How well do first-principles methods describe δ-GaSe?

Lattice constant a: calculated: rev-vdW-DF2 3.791 Å; r²SCAN+D3(BJ) 3.755 Å; PBE+D3(BJ) 3.773 Å; HSE06+D3 3.76 Å | experiment: 3.755 Å (δ, single crystal, X-ray diffraction)
Lattice constant c: calculated: HSE06+D3 32.71 Å; PBE+D3(BJ) 31.82 Å; r²SCAN+D3(BJ) 32.08 Å; rev-vdW-DF2 32.08 Å | experiment: 31.99 Å (δ, single crystal, X-ray diffraction)
Volume: calculated: DFT-LDA 23.75 Å³/atom; PET-OMat-S+D3(BJ) (machine-learned potential) 24.54 Å³/atom; MACE-MPA-0+D3(BJ) (machine-learned potential) 24.71 Å³/atom; PBEsol+D3 23.73 Å³/atom; HSE06+D3 23.69 Å³/atom; PET-MAD-S 1.6+D3(BJ) (machine-learned potential) 24.4 Å³/atom; r²SCAN+rVV10 24.55 Å³/atom; vdW-DF-C09 24.41 Å³/atom; PBE+D3 25.19 Å³/atom; rev-vdW-DF2 24.96 Å³/atom; r²SCAN+D3 24.56 Å³/atom; PBE+D3(BJ) 24.5 Å³/atom; rVV10 25.69 Å³/atom; RPBE+D3 25.46 Å³/atom | experiment: 24.41 Å³/atom (diffraction)